First-principles data

With DFT (PBEsol), we obtain for rock-salt HfC (Fm-3m) a near-Fermi-level density of states (DOS, window half-width ≈ 0.2 eV) of 0.144 states/eV per atom.

With HSEsol, we obtain for trigonal In3ScAl2N6 (P31m) (uniaxial [11-20] strain of -1.6%) a calculated minimum direct band gap of 2.172 eV.

Calculations on monoclinic Ir3Te5Se (Cm) (biaxially strained by +1.6% in the (010) plane) with DFT (PBE) yield a near-Fermi-level density of states (DOS, window half-width ≈ 0.2 eV) of 0.205 states/eV per atom, an E_strained − E_unstrained of 6.459 meV/atom and an average in-plane stress (σxx + σyy)/2 (tensile > 0) of 2.657 GPa.

With SevenNet-l3i5 (machine-learned potential), we obtain for rhombohedral LiDy4ReCd2 (R-3m) an isotropic shear modulus μ (Hill approximation) of 11.52 GPa, an isotropic Young's modulus in the Voigt–Reuss–Hill (VRH) scheme of 32.11 GPa, an elastic stiffness constant C11 of 71.25 GPa, an elastic stiffness constant C12 of 58.13 GPa, an elastic stiffness constant C13 of 26.44 GPa and an elastic stiffness constant C33 of 90.91 GPa.

Calculations on trigonal GeBi4Te7 (P-3m1) with rev-vdW-DF2 yield a calculated VBM–CBM gap of 0.39 eV. Experimentally, it has a band gap of 0.21 eV (powder, temperature dependence of resistivity in the intrinsic region).

Calculations on tetragonal Sr2TiSnO6 (P4/mmm) with SevenNet-0 (machine-learned potential) yield a volume of 13.1 Å^3/atom.

With DFT (PBEsol), we obtain for rhombohedral Y2ScInN4 (R3m) a calculated minimum direct band gap of 1.430 eV.

Calculations on trigonal ScGaN2 (P3m1) with DFT (PBEsol) yield a volume of 12.8 Å^3/atom.

With GLLB-SC, we obtain for anti-K2NiF4-type Ba4As2O (biaxially strained by +2.4% in the (100) plane) a calculated VBM–CBM gap of 1.90 eV.

With AM05, we obtain for hexagonal Li6CS (P-6m2) a calculated VBM–CBM gap of 0.00 eV.

With SevenNet-0 (machine-learned potential), we obtain for tetragonal Sr2RuNbO6 (P4/mmm) an isotropic shear modulus μ (Hill approximation) of 62.88 GPa, an isotropic Young's modulus in the Voigt–Reuss–Hill (VRH) scheme of 166.5 GPa, an elastic stiffness constant C11 of 245.6 GPa, an elastic stiffness constant C12 of 139.6 GPa, an elastic stiffness constant C13 of 101.8 GPa and an elastic stiffness constant C33 of 245.1 GPa.

Calculations on hexagonal HfNbC2 (P-6m2) with DFT (PBEsol) yield a formation enthalpy of -0.21 eV per atom.

With DFT (PBEsol), we obtain for hexagonal Mg2LaTe3F (P-6m2) (+2.4% equibiaxial strain in (0001), other strain components zero) a lowest q = 0 optical phonon frequency ν_opt (minus sign if imaginary) of 59.11 1/cm and an average electronic part of the relative permittivity of 8.625.

With PBE+D2, we obtain for monoclinic In3As2Sb (Cm) a calculated VBM–CBM gap of 0.00 eV.

With PET-OMat-S (machine-learned potential), we obtain for tetragonal SnSi9 (I-4) a bulk modulus K of 80 GPa.

Calculations on Ba2GaTaN4 (P4mm) with MACE-MPA-0+D3(BJ) (machine-learned potential) yield a volume of 16.3 Å^3/atom.

With HSE06@PBE, we obtain for hexagonal AlB5N6 (P-62m) a calculated VBM–CBM gap of 5.21 eV.

Calculations on trigonal CdHgBe2Se4 (P3m1) (in the unit cell of CdHgBe2S4) with HSE06+D3(BJ) yield a calculated VBM–CBM gap of 1.85 eV.

Calculations on tetragonal Zn2TeSe (P-4m2) (biaxially strained by -0.5% in the (100) plane) with HSE06@PBE yield a calculated VBM–CBM gap of 1.70 eV. In experiments on unstrained ZnSe0.5Te0.5 (alloy, F-43m), the band gap is 2.3 eV.

With DFT (PBEsol), we obtain for trigonal Zn3S2Se (P3m1) (at 3 gigapascals) (remark: without LO-TO splitting) a highest optical phonon frequency at Γ of 348 1/cm.

Calculations on rhombohedral KLiNb2O6 (R32) with MS2 yield a formation enthalpy of -2.63 eV per atom.

Calculations on monoclinic Mg2CdZnO4 (C2/m) (+2% equibiaxial strain in (100), other strain components zero) with DFT-LDA (remark: doubtful: it includes the strain energy of another functional's geometry) yield an E_strained − E_unstrained of 20.31 meV/atom.

With GFN1-xTB (tight binding), we obtain for a sheet of W2S3Se (+3% uniaxial strain along a shortest lattice vector) an electron band mass of 0.39 m_0.

Calculations on ZnSnO2 (I4mm) with DFT-LDA yield a calculated minimum direct band gap of 1.330 eV.